First-principles data

Boltzmann equation in r²SCAN run on pyrochlore Y2Hf2O7 in Fd-3m finished: mean fractional phonon linewidth ⟨Γ/ω⟩ at T = 300 K from r²SCAN = 15.6 %
G0W0 from r²SCAN (with r²SCAN's spin-orbit coupling added) run on YAP (YAlO3) finished: calculated G0W0+SOC direct band gap = 8.35 eV, calculated Eg,dir − Eg (G0W0+SOC) = 0.00 eV
r²SCAN+U run on TiV(PO4)2 in C2/m finished: net magnetic moment μ = 0.00 μB per atom
Meep, on r²SCAN run on hafnium titanium antimonide (HfTiSb) in Pnma finished: 365 nm extinction ratio as a wire-grid polarizer = 28.2 dB, wire grid polarizer transmission (365 nm) = 65 %
HSE06 run on silver platinum oxide (AgPtO2) in P2/m finished: calculated direct gap Eg^dir = 1.93 eV
Boltzmann equation in r²SCAN+rVV10 run on Al2CTe in I-42d finished: relative coherence contribution to the lattice thermal conductivity at 300 K (BTE, r2SCAN) = 0.78 %, max/min LTC anisotropy at 300 K (DFT-r2SCAN + BTE) = 1.14, smallest eigenvalue of the κL tensor at 300 K (r2SCAN-BTE) = 20.15 W m⁻¹ K⁻¹, average relative linewidth ⟨Γ/ω⟩ at 300 K from the r2SCAN phonon Boltzmann equation = 0.48 %, average κ_lat (r2SCAN+vdW, 300 K) = 21.1 W m⁻¹ K⁻¹
r²SCAN run on Zr-Fe-Ir compound Zr2Fe3Ir in R-3m finished: rigidity modulus = 83 GPa, Young's modulus = 213 GPa
r²SCAN run on titanium niobium aluminum carbide (TiNbAlC) in P63mc finished: B0 = 168 GPa [observed: TiNbAlC (alloy, P63/mmc): bulk modulus = 183 GPa (synchrotron XRD in diamond anvil cell)]